Calculated properties

Compound & Symmetry & Theory & Remark & Total magnetic moment per atom [μB/atom] & observed \\
\hline
Ni12Pt3Al & P4/mmm & DFT (r2SCAN) & - & 0.57 & - \\
CuGaTe2 & P-4m2 & hybrid DFT (HSE06) & - & 0.00 & - \\
Co4Pt5 & I4/mmm & DFT (r2SCAN) & - & 1.12 & - \\
Cs2BeF4 & Pnma & r2SCAN+rVV10 & - & 0.00 & - \\
ScNiCu & Cmcm & DFT (r2SCAN) & - & 0.00 & - \\
MnCoNiSn & P4/nmm & DFT (r2SCAN) & - & 1.33 & MnCoNiSn (F-43m): saturation moment per atom 1.2 μB (5 K, magnetisation isotherm to 50 kOe) \\
CuPt-type PdAg & - & r2SCAN+rVV10 & - & 0.00 & - \\
Ba8Zn15GeO24 & Fmm2 & r2SCANh & - & 0.00 & - \\
Ni3Te4 & C2/m & r2SCAN+rVV10 & - & 0.00 & - \\
TiSn24Ge7O40 & P1 & r2SCANh & - & 0.00 & - \\
Cu2O & Fm-3m & DFT (r2SCAN) & - & 0.00 & - \\
Y2MnOs3 & P63/mmc & DFT (r2SCAN) & - & 0.00 & - \\
FeSi-type RuSi & - & r2SCAN+rVV10 & - & 0.00 & - \\
TaMoC & C2/m & DFT (LDA) & - & 0.00 & - \\
BiPdS & P213 & r2SCAN+rVV10 & - & 0.00 & - \\
Sr6YGa(BO3)6 & R-3 & hybrid DFT (HSE06) & - & 0.00 & - \\
NiSnF4 & P-1 & hybrid DFT (HSE06) & - & 0.00 & - \\
CsSmZnTe3 & Cmcm & HSE06+D3 & 4f moments left out & 0.00 & - \\
Hf5RhSb2 & I4/mcm & DFT (r2SCAN) & the magnetic order is undecided & 0.07 & - \\
TaNbS4 & Pmmn & r2SCAN+D4 & - & 0.00 & - \\
CuZn2InS4 & Pmn21 & DFT (r2SCAN) & - & 0.00 & - \\
ErTiO3Br & C2/m & DFT (r2SCAN) & 4f moments left out & 0.00 & - \\
Zr2CuSb3 & P21/m & r2SCAN+rVV10 & - & 0.00 & - \\
CoMoC2O4N2H8 & P21/c & r2SCAN+rVV10 & the magnetic order is undecided & 0.17 & - \\